DFT results

At the PBE0 level, half-Heusler TiIrAs (+0.5% biaxial strain in the (001) plane) shows a calculated minimum direct band gap of 2.176 eV.

At the HSE06 hybrid DFT level, ordered Ga$_{0.875}$Al$_{0.125}$Sb (space group R3m) shows a calculated minimum direct band gap of 0.821 eV.

According to HSE06+D3, BiSeBr (space group P2$_{1}$/m) has a calculated minimum direct band gap of 2.338 eV. As measured, BiSeBr (Pnma) has a smallest direct gap of 1.54 eV (film, room-temperature photoluminescence peak).

According to HSE06 hybrid DFT, Cd4HgTe5 (space group I-4) has a calculated minimum direct band gap of 1.177 eV. Measurements on Cd4HgTe5 (alloy, F-43m) find a band gap of 1.05 eV (300 K, optical transmission).

According to HSE06 hybrid DFT, Pb$_{3}$GeO$_{8}$ (space group R$\bar{3}$) has a calculated minimum direct band gap of 0.467 eV.

According to DFT (PBEsol), Au2Al2STeSe2 (space group C2) has a calculated minimum direct band gap of 1.207 eV.

According to HSE06+D3(BJ), Sb$_{4}$Se$_{4}$Br$_{3}$Cl (space group Cm) has a calculated minimum direct band gap of 1.407 eV.

According to M11, AlAs (aluminum arsenide) (space group P4$_{2}$/mnm) has a calculated minimum direct band gap of 6.546 eV. As measured, AlAs (F-43m) has a smallest direct gap of 3.1 eV.